{"compound": "YAlN2", "space_group": "P3m1", "method": "DFT-PBEsol", "εs": 12.4}
{"compound": "B1 sodium iodide", "method": "MS2", "volume per atom [Å³ per atom]": 33.5, "expt.": "volume 33.90 Å³/atom (diffraction)"}
{"compound": "magnesium oxide", "method": "DFT-PBE", "computed bandgap [eV]": 4.49, "expt.": "band gap 7.8 eV (magnesia)"}
{"compound": "body-centered cubic sodium", "method": "DFT-PBEsol", "N(E) within ~0.4 eV of EF [states/eV per atom]": 0.465, "VRH shear modulus G [GPa]": 2.68, "Young's modulus (Voigt–Reuss–Hill average) [GPa]": 7.26, "C11 [GPa]": 8.88, "C12 [GPa]": 7.83, "C44 [GPa]": 6.64, "expt.": "shear modulus 2.53 GPa (bcc, 298 K), Young's modulus 6.8 GPa (bcc, 298 K), C11 7.41 GPa (300 K), C12 6.33 GPa (bcc), C44 4.26 GPa (bcc, single crystal)"}
{"compound": "TiRhAl2", "space_group": "P3m1", "method": "DFT-r2SCAN", "bulk modulus [GPa]": 127}
{"compound": "rutile-type ruthenium dioxide", "system": "under uniaxial strain of -0.5% in the [110] direction", "method": "PET-OMat-S (machine-learned potential)", "volume per atom [Å³ per atom]": 10.6, "expt.": "unstrained RuO2 (P42/mnm): volume 10.46 Å³/atom (diffraction)"}
{"compound": "WMoBSi", "space_group": "P3m1", "method": "DFT-PBEsol", "formation enthalpy [eV atom⁻¹]": -0.14}
{"compound": "platinum", "system": "under uniaxial strain of +1.5% in the [110] direction", "method": "AM05+SOC", "N(E) within ~0.2 eV of EF [states/eV per atom]": 1.574, "average band velocity magnitude at EF [10⁵ m/s]": 4.102, "strain energy per atom [meV atom⁻¹]": 1.639, "uniaxial stress (tension positive) [GPa]": 2.312}
{"compound": "Si2GeSn", "space_group": "Pmm2", "system": "biaxial ε∥ = +2.25%, (001) plane", "method": "DFT-PBEsol", "lattice parameter along the a axis [angstrom]": 4.143, "b lattice parameter [angstrom]": 4.166, "c-axis lattice parameter [angstrom]": 5.668, "ρ_calc [g/cc]": 4.201, "average distance from each atom to its closest neighbor [angstrom]": 2.470, "shortest bond length from Ge to its first coordination sphere [angstrom]": 2.455}
{"compound": "L21 VFe2Ga", "method": "DFT (LDA)", "average band velocity magnitude at EF [10⁵ m/s]": 2.379}
{"compound": "TiW2", "space_group": "I4/mmm", "method": "DFT-r2SCAN", "volume per atom [Å³ per atom]": 15.9}
{"compound": "zinc-blende InP", "space_group": "F-43m", "system": "at 6 GPa", "method": "HSE06@PBE", "computed minimum vertical band gap [eV]": 1.815, "expt.": "InP (F-43m) at ambient pressure: band gap 1.35 eV (300 K)"}